Computed values

- cubic Sb (Fm-3m): PET-OMat-S (machine-learned potential) volume 27 Å³ per atom [lab value: volume 24.49 Å³/atom (diffraction)]
- rhombohedral Li2Ca4AgCd (R-3m): PBE+D3 volume 28 Å³ per atom
- monoclinic W5Mo3 (P2), at 12 GPa: AM05 volume 15 Å³ per atom
- tetragonal TiCd (P4/nmm): WC volume 18 Å³ per atom [lab value: volume 18.88 Å³/atom (diffraction)]